{"formula": "SnSbTe", "sg": "P3̄m1", "xc": "r²SCAN", "density [g cm⁻³]": 6.10, "energy of cohesion [eV/atom]": 2.85, "total DOS at the Fermi energy [per eV per atom]": 0.105}
{"formula": "LiMg₄GaP₄", "sg": "C2/m", "xc": "LAK", "magnetic moment [μB per atom]": 0.00}
{"formula": "NaSr2MnH6", "sg": "Fm-3m", "xc": "r2SCAN+rVV10", "magnetic moment [μB per atom]": 0.00}
{"formula": "ZrCoGa", "sg": "P6̄2m", "xc": "r²SCAN", "average volume per atom [Å³ per atom]": 15.5}
{"formula": "half-Heusler TiIrSb", "sg": "F4̄3m", "xc": "r²SCAN", "average volume per atom [Å³ per atom]": 19.3}
{"formula": "AgOCN", "sg": "P21/m", "lab value": "highest zone-centre phonon 2152 cm⁻¹ (powder, FT-IR absorption)", "xc": "r2SCAN+rVV10", "remark": "without LO-TO splitting", "top zone-centre optical mode [1/cm]": 2237}
{"formula": "B₂C₂O₇", "sg": "R32", "xc": "r²SCAN", "density [g cm⁻³]": 2.38, "energy above the lowest-energy combination of other phases [meV/atom]": 95, "energy of cohesion [eV/atom]": 6.12}
{"formula": "ThAl₃", "sg": "P6₃/mmc", "lab value": "band gap 0 eV (a metal, no gap)", "xc": "r2SCAN+rVV10", "calculated bandgap [eV]": 0.00}
{"formula": "Ba₂Sb₃", "sg": "Immm", "xc": "r2SCAN+rVV10", "magnetic moment [μB per atom]": 0.00}
{"formula": "Na₃BeF₅", "sg": "P4/ncc", "xc": "r²SCAN", "magnetic moment [μB per atom]": 0.00}
{"formula": "LaYSi₂H₂", "sg": "Amm2", "xc": "r²SCAN", "ρ_ph(300 K) along the best-conducting direction (r2SCAN) [μΩ cm]": 16.47, "ratio of the largest to the smallest principal resistivity calculated with r2SCAN": 2.11, "phonon-limited resistivity at 77 K from the Ziman formula (r2SCAN) [μΩ cm]": 2.96, "temperature coefficient of resistivity (TCR) due to electron-phonon scattering at 300 K [% per K]": 0.43, "r2SCAN Drude scattering time τ at 300 K [fs]": 21.4, "plasma energy ħω_p (r2SCAN) [eV]": 3.08}
{"formula": "BaZn2P2", "sg": "Pnma", "xc": "HSE06", "calculated smallest valence-to-conduction band separation at the same k-point [eV]": 0.90}